Simulation summary

1. AlO(OH) (Cmc21), scheme: MBD-FI, parts: layers: HSE06+TS (on r2SCAN+rVV10's structures) exfoliation energy from HSE06 with the Tkatchenko–Scheffler correction 81.3 meV/Å^2
2. Cl2Mg (210) (P4_2/mnm): r2SCAN specific surface energy 0.3 J/m2
3. AlLiMg2S4 (Pmn2_1): r2SCAN shear modulus 22 GPa, elastic modulus 58 GPa
4. ErY2CuO6 (P-1): r2SCAN (remark: 4f moments left out) magnetic moment per atom 0.0 μB per atom
5. GaPt2Zn (P4/mmm): r2SCAN formation enthalpy -0.6 eV per atom
6. FeMn2N3 (0001) (P6_3/mmc): r2SCAN work function Φ 4.2 eV
7. Hg3InNa2 (0001) (P-6m2): r2SCAN ΔE_ads of undissociated CO2 at the r²SCAN level -0.09 eV
8. La2Pt6Si (P-3m1): r2SCAN shear modulus 49 GPa, elastic modulus 133 GPa
9. Ag4Mg3TeO8 (R-3m): r2SCAN shear modulus 38 GPa, elastic modulus 104 GPa
10. Mg3Pd2Te (I4/mmm): r2SCAN K0 26 GPa
11. Pt5Ga3 (Cmmm): r2SCAN cell volume per atom 15 Å^3/atom [lab value: volume 14.74 Å³/atom (diffraction)]
12. Th2CAs (R-3m), element: C: r2SCAN, with a core hole mean EB(C 1s) with the core hole included 281.61 eV, site-to-site spread in C 1s binding energy (max − min) 0.00 eV
13. Cd2O5Te (C2/c): r2SCAN formation enthalpy -1.3 eV per atom
14. As8Hf2LiO32Sc5 (I-42m): r2SCAN K0 157 GPa
15. Ca8Cd2As2S7 (R-3m), neutral S vacancy, S-rich: r2SCAN+rVV10 ΔEf 5.4 eV
16. GaLa3S7Zn (P6_3): HSE06 calculated bandgap 3.1 eV
17. N2TeZr2 (C2/c): r2SCAN cell volume per atom 20 Å^3/atom
18. GeMgS2 (R-3m): r2SCAN shear modulus 47 GPa, elastic modulus 117 GPa
19. CsRu2Sb2 (001) (I4/mmm): r2SCAN+rVV10 work function Φ 1.2 eV
20. AuIn3NaSn (Cmcm): r2SCAN shear modulus 17 GPa, elastic modulus 46 GPa
21. In2PdPt (Fm-3m): r2SCAN K0 148 GPa
22. CsP3Si17 (Pmmn): r2SCAN+rVV10 crystallographic density Dx 2.59 g/cc, energy relative to competing phases 13 meV atom⁻¹, cohesive energy per atom 4.57 eV per atom
23. La2TaN2S2 (I4/mmm): r2SCAN shear modulus 66 GPa, elastic modulus 168 GPa
24. Ba4Zn3Al4Si16 (P-43n): r2SCAN crystallographic density Dx 3.64 g/cc, energy relative to competing phases 45 meV atom⁻¹, cohesive energy per atom 3.99 eV per atom, density of states at the Fermi level 0.35 per eV per atom
25. ordered Hg0.25Zn0.75Te (Pmc2_1): r2SCAN+rVV10 K0 49 GPa
26. Nd4Bi3Te (I4/mmm): r2SCAN+rVV10 shear modulus 35 GPa, elastic modulus 88 GPa
27. IrMgOsTa (F-43m): r2SCAN shear modulus 143 GPa, elastic modulus 360 GPa
28. Mg2O15Ti7 (001) (P2_1/m): r2SCAN ΔE_ads of undissociated H2 at the r²SCAN level -0.12 eV
29. Pd2PtSr2 (001) (Immm): r2SCAN work function Φ 2.0 eV
30. BFe2Mn (121) (Pnma): r2SCAN specific surface energy 2.7 J/m2
31. N4ScWY (Pnma): r2SCAN magnetic moment per atom 0.0 μB per atom
32. S2Se14TlV8 (Pm): r2SCAN formation enthalpy -0.9 eV per atom